crystal  symmetry  case  theory  remark  result  measured
Cu$_5$SnO$_6$  P3m1, No. 156  -  r2SCAN  -  electronic density of states near the Fermi level (within about 0.4 eV) 0.955 states/eV per atom  -
MgSc2GeO6  P4/mmm  -  revPBE  -  computed E$_{gap}$ 0.96 eV  -
L10 ZnPd  -  +2% uniaxial strain along [100]  PBEsol  -  lowest optical-branch frequency at the BZ center (negative for an imaginary mode) 180.6 1/cm  -
NbTiHfN$_3$  P-3m1, No. 164  P-3m1 order with 33% unlike pairs  PET-OMat-S (machine-learned potential)  -  G$_H$ 131.8 GPa; modulus of elasticity (Hill average) 339.9 GPa; largest normal-mode wavenumber at the simulation cell's Brillouin-zone center 543.9 1/cm; ΔE vs. P3m1 order -0.105 meV atom⁻¹; Poisson's ratio (Hill) 0.289; isotropic aggregate V$_P$ 6.929 km/s  -
Hg$_3$MgGe$_2$Se$_8$  C2, No. 5  -  PBE  -  V/N 27.9 A^3/atom  -
CuAl  P4/mmm, No. 123  -  PBEsol  -  V/N 13.0 A^3/atom  CuAl (C2/m): volume 14.03 Å³/atom (diffraction)
CdHgSSe  R3m  -2% biaxial strain in the (0001) plane  PBEsol  -  cell length a 4.152 Å; c 21.10 Å; crystal density 6.704 g/cm3; average nearest-neighbor distance 2.545 Å; shortest S nearest-neighbour distance 2.515 Å; longest center-to-vertex distance in the S coordination polyhedron 2.550 Å  -
HfTa2C3  P-3m1  -  PBE  -  V/N 11.4 A^3/atom  -
Al$_2$GaN$_3$  P6$_3$mc, No. 186  +1.8% shear strain between [1-100] and [0001]  revPBE+D3(BJ)  -  electron effective mass 0.26 m₀  -
CrYKO$_3$  Imm2, No. 44  -  PBE  not the ground state  net spin moment 0.51 Bohr magnetons per atom  -
GeSSe  P-3m1, No. 164  -  PBE+D3(BJ)  -  lowest optical-branch frequency at the BZ center (negative for an imaginary mode) 28.98 1/cm  -
Zn$_2$Co$_4$Rb$_2$O$_7$  P4$_2$/mnm, No. 136  -  PBE+U  -  cell length a 11.01 Å; c 3.442 Å  -